Simulation summary

formula  space group  measured  functional  theoretical band gap [eV]
tetragonal Ru2OsBe  P4/mmm, no. 123  -  r²SCAN  0.00
tetragonal BiPaO4  P4/nmm, no. 129  -  HSE06  3.32
trigonal CuReO4  P3121, no. 152  -  HSE06  2.66
tetragonal Tl3HgBr5  P4/mmm, no. 123  -  r2SCAN+rVV10  1.90
tetragonal BiPO4  I41/amd, no. 141  BiPO4 (P21/c): band gap 4.49 eV (powder, diffuse reflectance)  HSE06  5.89
rhombohedral InGe2Se2Br3  R3m, no. 160  -  HSE06  1.88
Ruddlesden–Popper Ba3Sn2O7  -  -  HSE06  3.54
trigonal SiI2  P-3m1, no. 164  -  r2SCAN+D4  1.77